DFT-PBEsol gives Ag3AsSe4 (space group Pmn21) a formation enthalpy of 0.0 eV atom⁻¹.
HLE16 predicts that Fe substituting for Si in orthorhombic ZnSiN2 (space group Pna21) (25% Fe) has a net μ_spin per cell of 4 μ_B and a highest spin moment of any atom of 3.524 μ_B.
MACE-MPA-0 (machine-learned potential) predicts that a neutral Mn_{i} center in MgMnSn4 (space group Fmmm) (24-atom cell, from the pure elements) has an E_f of 0.7 eV.
optB88-vdW predicts that the As2Hg(11-20) surface (space group P-3m1) (9.2 Å film) (remark: doubtful: it includes the strain energy of another functional's geometry) has a surface energy per unit area of 0.5 J m-2.
DFT-r2SCAN gives a P_{O} center (site 3 of 4) in Ba2O5W (space group Pnma) (1 in 20) a lattice parameter a of 7.529 Å, a unit cell dimension b of 5.763 Å, a c-axis length of 11.85 Å, a mean dopant–nearest-neighbour distance of 2.431 Å and a relative change in mean atomic volume of 4.763 %.
As measured, TiS2 (P-3m1) has a volume of 18.96 Å³/atom (diffraction). rev-vdW-DF2 predicts that 1T-TiS2 (space group P-3m1) has an average volume per atom of 19 A^3/atom.
r2SCAN+SOC predicts that a Se_{Te} center in ordered YTe0.5S0.5 (space group R3m) (1 in 13) (remark: doubtful: the average over energy may be far from the value at the Fermi level itself, and can even change the other way) has an average DOS within approximately ±0.4 eV of the Fermi level of 0.287 states/eV per atom.
HSE12s gives Y3Fe7Co2 (space group C2/m) an average DOS within approximately ±0.4 eV of the Fermi level of 0.438 states/eV per atom, a DOS spin polarization near E_F of -34.67 % and a highest spin moment of any atom of 3.102 μ_B.
DFT (LDA) gives the (001) surface of Ba2Se3 (space group P-1) (6.5 Å film) an E_vac − E_VBM of 4.2 eV.
DFT-r2SCAN predicts that Ga substituting for Sn (next to 8 In and 4 Sn) in In4Sn5 (space group I4/mmm) (1 in 15) (remark: doubtful) has a substitution energy of 0.1 eV.
DFT-HSE06 gives a neutral V_{C} center (site 1 of 3) in C4O3Zr8 (space group C2/m) (30-atom cell) an average DOS within approximately ±0.4 eV of the Fermi level of 0.335 states/eV per atom.
DFT-HSE06 predicts that the (110) surface of MnAgZn (space group P4/nmm) (3.9 Å film) has an average DOS within approximately ±0.2 eV of the Fermi level of 0.469 states/eV per atom.
DFT-HSE06 gives the (10-10) surface of Sc3Ru2IrAl3 (space group P-62m) (11.7 Å film) (remark: doubtful: it includes the strain energy of another functional's geometry) a surface energy per unit area of 1.6 J m-2.
r2SCAN+SOC predicts that the (10-11) surface of RuNi2Cu2 (space group R-3m) (8.8 Å film) (remark: doubtful: it includes the strain energy of another functional's geometry) has a surface energy per unit area of 2.3 J m-2.
DFT (LDA) predicts that the CoTi2(101) surface (space group I4/mmm) (11.3 Å film) has an electron work function of 3.4 eV.
BEEF-vdW gives a neutral Co_{Ga} center in Co2GaY2 (space group P4/mbm) (30-atom cell) (remark: doubtful) an average DOS within approximately ±0.4 eV of the Fermi level of 0.981 states/eV per atom, a DOS spin polarization near E_F of 3.27 %, a net μ_spin per cell of 1.047 μ_B and a highest spin moment of any atom of 1.719 μ_B.